compound  symmetry  system  theory  remark  result  lab value
Pb<sub>2</sub>ScNaO<sub>6</sub>  R3  neutral vacancy on the lead sublattice (site 1 of 2), supercell of 30 atoms  HSE06  -  computed widest gap near the Fermi level 1.034 eV; computed gap between filled and empty levels 0.000 eV; net spin moment of the cell 4 μB; largest spin moment on one atom 0.888 μB  -
Ta<sub>2</sub>BaAs<sub>2</sub>O<sub>11</sub>  R-3m  -  sX-LDA  -  computed widest gap near the Fermi level 4.012 eV; computed gap between filled and empty levels 4.012 eV  -
In<sub>5</sub>RbS<sub>8</sub>  C2/m  iodine-for-sulfur substitution (site 4 of 4), sublattice concentration 1/16  HSE06  -  computed widest gap near the Fermi level 2.087 eV; computed gap between filled and empty levels 0.000 eV  -
Ba<sub>3</sub>As<sub>2</sub>P  P-62m  neutral vacancy on the barium sublattice (site 1 of 2), supercell of 36 atoms  HSE06  doubtful  computed widest gap near the Fermi level 0.366 eV  -
TiCu<sub>2</sub>Rb<sub>2</sub>S<sub>4</sub>  P4<sub>2</sub>/mcm  gallium-for-titanium substitution, sublattice concentration 1/4  HSE06  -  computed widest gap near the Fermi level 2.489 eV; computed gap between filled and empty levels 0.000 eV; net spin moment of the cell 1 μB; largest spin moment on one atom 0.094 μB  undoped TiCu2Rb2S4 (P42/mcm): band gap = 2.19 eV (optical absorption)
Ba4SbBiO  I4mm  -  B1WC  -  computed widest gap near the Fermi level 1.352 eV; computed gap between filled and empty levels 1.352 eV  -
Cs2NaGaF6  R-3m  Cd substituting for Na, 1 in 4  PBEsol  -  computed widest gap near the Fermi level 4.111 eV; computed gap between filled and empty levels 0.000 eV  -
wolframite-type GaTaO4  P2/c  Ni substituting for Ta, 1 in 4  r2SCAN+rVV10  -  computed widest gap near the Fermi level 2.356 eV; computed gap between filled and empty levels 0.000 eV  undoped GaTaO4 (P2/c): band gap = 4.61 eV (powder, diffuse reflectance)